{"formula": "Mo4SiO8", "sg": "F-43m", "case": "gap: own, wavelength: 589, thickness: 500", "xc": "r2SCAN with independent particles and r2SCANh's gap, at long wavelengths", "static refractive index in the independent-particle approximation": 3.00, "zero-frequency birefringence at the independent-particle level": 0.000}
{"formula": "cubic barium titanium oxide", "case": "gap: HSE06, wavelength: 589, thickness: 500", "xc": "r2SCAN with independent particles and HSE06's gap, at long wavelengths", "static refractive index in the independent-particle approximation": 2.31, "zero-frequency birefringence at the independent-particle level": 0.000, "expt.": "refractive index 2.42 (cubic, paraelectric phase at the Curie point); BaTiO3 (P4mm): size of the birefringence 0.097 (single crystal, at 450 nm)"}
{"formula": "vanadium monoxide", "sg": "Pmmn", "case": "gap: own, wavelength: 589, thickness: 500", "xc": "r2SCAN+U with independent particles and r2SCAN+U's gap, at long wavelengths", "static refractive index in the independent-particle approximation": 2.41, "zero-frequency birefringence at the independent-particle level": 0.116}
{"formula": "K18Pr16Se3S32", "sg": "P2", "case": "gap: own, wavelength: 589, thickness: 500", "xc": "r2SCAN+rVV10 with independent particles and r2SCAN+rVV10's gap, at long wavelengths", "static refractive index in the independent-particle approximation": 2.29, "zero-frequency birefringence at the independent-particle level": 0.230}
{"formula": "Rb4NaLu3Ta2O12", "sg": "P2_12_12", "case": "gap: HSE06, wavelength: 589, thickness: 500", "xc": "r2SCAN with independent particles and HSE06's gap, at long wavelengths", "static refractive index in the independent-particle approximation": 1.81, "zero-frequency birefringence at the independent-particle level": 0.069}
{"formula": "Ca2InO(OH)3", "sg": "R3m", "case": "gap: HSE06, wavelength: 589, thickness: 500", "xc": "r2SCAN with independent particles and HSE06's gap, at long wavelengths", "static refractive index in the independent-particle approximation": 2.17, "zero-frequency birefringence at the independent-particle level": 0.469}
{"formula": "Li2Mg4InGa3Al2Te10", "sg": "P2", "case": "gap: HSE06, wavelength: 589, thickness: 500", "xc": "r2SCAN+rVV10 with independent particles and HSE06's gap, at long wavelengths", "static refractive index in the independent-particle approximation": 2.69, "zero-frequency birefringence at the independent-particle level": 0.154}
{"formula": "MoTe2", "sg": "R3m", "case": "gap: HSE06, wavelength: 2000, thickness: 500", "xc": "r2SCAN with independent particles and HSE06's gap, at long wavelengths", "static refractive index in the independent-particle approximation": 4.06, "zero-frequency birefringence at the independent-particle level": 0.546, "expt.": "MoTe2 (2H, P63/mmc): refractive index 4.84 (at 1550 nm, in the basal plane, spectroscopic ellipsometry); MoTe2 (P63/mmc): size of the birefringence 1.54 (roughly, negative, for light of 1,550 nm, by spectroscopic ellipsometry, on exfoliated multilayer flakes)"}
{"formula": "CaGe5(P2Se6)3", "sg": "Pc", "case": "gap: HSE06, wavelength: 589, thickness: 500", "xc": "r2SCAN+rVV10 with independent particles and HSE06's gap, at long wavelengths", "static refractive index in the independent-particle approximation": 2.92, "zero-frequency birefringence at the independent-particle level": 0.121}
{"formula": "ordered SrLaTa0.5Nb0.5VO6", "sg": "Pc", "case": "gap: own, wavelength: 589, thickness: 30", "xc": "r2SCAN+U with independent particles and r2SCAN+U's gap, at long wavelengths", "static refractive index in the independent-particle approximation": 2.58, "zero-frequency birefringence at the independent-particle level": 0.044}
{"formula": "chalcopyrite ZnGeSb2", "sg": "I-42d", "case": "gap: own, wavelength: 589, thickness: 500", "xc": "r2SCAN with independent particles and r2SCANh's gap, at long wavelengths", "static refractive index in the independent-particle approximation": 3.96, "zero-frequency birefringence at the independent-particle level": 0.056}
{"formula": "lanthanum titanium oxynitride", "sg": "I2_12_12_1", "case": "gap: HSE06, wavelength: 589, thickness: 500", "xc": "r2SCAN with independent particles and HSE06's gap, at long wavelengths", "static refractive index in the independent-particle approximation": 2.66, "zero-frequency birefringence at the independent-particle level": 0.374}
{"formula": "germanium monosulfide", "sg": "Cmcm", "case": "gap: HSE06, wavelength: 589, thickness: 500", "xc": "r2SCAN+D4 with independent particles and HSE06's gap, at long wavelengths", "static refractive index in the independent-particle approximation": 3.02, "zero-frequency birefringence at the independent-particle level": 0.828, "expt.": "GeS (Pnma): refractive index 3.5 (single crystal, 298 K, zero-frequency limit, electronic part only)"}
{"formula": "Sr3Ca2YAlSn5O18", "sg": "P2_1/m", "case": "gap: HSE06, wavelength: 589, thickness: 500", "xc": "r2SCAN with independent particles and HSE06's gap, at long wavelengths", "static refractive index in the independent-particle approximation": 1.92, "zero-frequency birefringence at the independent-particle level": 0.059}
{"formula": "Rh2O3(II)-type Fe2O3", "sg": "Pbcn", "case": "gap: HSE06, wavelength: 193, thickness: 500", "xc": "r2SCAN+U with independent particles and HSE06's gap, at long wavelengths", "static refractive index in the independent-particle approximation": 2.42, "zero-frequency birefringence at the independent-particle level": 0.110, "expt.": "Fe2O3 (haematite, R-3c): size of the birefringence 0.28 (at 589 nm); Fe2O3 (trigonal, R-3c): refractive index 3.042 (293 K)"}
{"formula": "Lu2ZnS4", "sg": "P63mc", "case": "gap: HSE06, wavelength: 400, thickness: 500", "xc": "r2SCAN with independent particles and HSE06's gap, at long wavelengths", "static refractive index in the independent-particle approximation": 2.39, "zero-frequency birefringence at the independent-particle level": 0.005}